Simulation summary

PBE run on monoclinic In3PAsSb (Cm), ε_biax = -1.2% in the (001) plane finished: computed band-gap energy = 0.0 eV
HSE06@PBE run on monoclinic ordered Ga0.25Al0.75As0.75Sb0.25 (Cm), +3% [001]/[010] shear strain finished: computed band-gap energy = 1.4 eV
LDA run on tetragonal Na3AsTe4 (I-42m), at p = 3 GPa finished: computed band-gap energy = 0.0 eV
HSE06@PBE run on HfO2 (P42/nmc) finished: computed band-gap energy = 6.5 eV [observed: HfO2 (phase not stated): band gap 5.5 eV (approximate)]
PBE0 run on MgPbTi2O6 (I4mm) finished: computed band-gap energy = 4.4 eV
HSE06@PBE run on monoclinic HfPtS4 (P2/m) finished: computed band-gap energy = 1.3 eV
HSE06 run on cuprite (Cu2O), +3% [110] uniaxial strain finished: computed band-gap energy = 2.0 eV [observed: unstrained Cu2O (cuprite, Pn-3m): band gap 2.1 eV]
PBEsol run on rhombohedral ordered Hg0.2Zn0.8Se0.6Te0.4 (R3m) finished: computed band-gap energy = 0.0 eV
PBE0 run on CsCl-type RbBr (Pm-3m) finished: computed band-gap energy = 6.0 eV [observed: RbBr (rock salt, Fm-3m): band gap 7.2 eV (mostly low-temperature values)]
LDA run on rhombohedral PtTe (R-3m), ε_biax = -3.6% in the (10-10) plane, all other strains zero finished: computed band-gap energy = 0.0 eV [observed: unstrained PtTe (R-3m): band gap 0 eV (a metal, no gap)]
HSE06@PBE run on orthorhombic Mg3Se2S (Cmc21), ε_biax = +1.5% in the (010) plane finished: computed band-gap energy = 3.8 eV
PBEsol run on monoclinic ordered Ge0.5Si2.5N4 (Pm), ε_biax = +2% in the (001) plane finished: computed band-gap energy = 3.6 eV
PBE+D3(BJ) run on trigonal ordered GaTe0.25Se0.25S0.5 (P3m1), ε_biax = -2% in the (0001) plane finished: computed band-gap energy = 0.3 eV
PBE0@PBE run on orthorhombic CdIn2Se4 (Aem2) finished: computed band-gap energy = 2.2 eV [observed: CdIn2Se4 (P-42m): band gap 1.55 eV (photocurrent spectral response in a photoelectrochemical cell)]
SCAN run on PbSrNb2O6 (P4/mmm) finished: computed band-gap energy = 0.0 eV
LDA run on Si3Ge8C (Pm) finished: computed band-gap energy = 0.0 eV
LAK run on orthorhombic TaWN2 (Imm2), +2.25% [100]/[001] shear strain finished: computed band-gap energy = 0.0 eV
GLLB-SC run on AlCl3, two-dimensional (2D) nanosheet, +2% in-plane biaxial strain finished: computed band-gap energy = 9.2 eV
HSE06+D3(BJ)-ATM run on ScLuO3 (R-3c) finished: computed band-gap energy = 4.8 eV
r2SCAN+rVV10 run on cubic ordered Ba0.5Sr0.5Hf0.5Ti0.5O3 (F-43m) finished: computed band-gap energy = 2.9 eV
HSE06 run on InGaSSe, sheet finished: computed band-gap energy = 2.5 eV
rev-vdW-DF2 run on rhombohedral SrZrSb2 (R-3m) finished: computed band-gap energy = 0.0 eV
HSE06@PBE run on hexagonal AgLiSO4 (P63) finished: computed band-gap energy = 4.5 eV
r2SCAN+rVV10 run on trigonal ScGe2SbSe5 (P3m1) finished: computed band-gap energy = 0.7 eV